DFT results

According to optB88-vdW, Ga2AlN3 (Immm) has a me* of 0.28 m₀.

At the MACE-MPA-0 (machine-learned potential) level, tetragonal PbTiSr2O6 (No. 123) shows a C44 of 62.42 GPa.

In experiments on unstrained NbAs (Weyl semimetal phase, I41md), the Debye temperature is 450 K (single crystal, calorimetric, thermal relaxation calorimetry). At the SevenNet-l3i5 (machine-learned potential) level, tetragonal NbAs (niobium monoarsenide) (No. 109) (lattice parameters set to NbP values) shows a C44 of 75.20 GPa, a polycrystalline Poisson's ratio ν (Hill average) of 0.369, a polycrystalline longitudinal sound velocity of 6.745 km s⁻¹, a vt (polycrystal) of 3.073 km s⁻¹ and an elastic Debye temperature θD of 408.2 K.

In experiments on unstrained CoSi2 (Fm-3m), the volume is 12.87 Å³/atom (diffraction). At the PET-OMAD-S (machine-learned potential) level, fluorite-type cobalt disilicide ((001)-plane biaxial strain: +0.75%) shows an average volume per atom of 12.6 Å³/atom.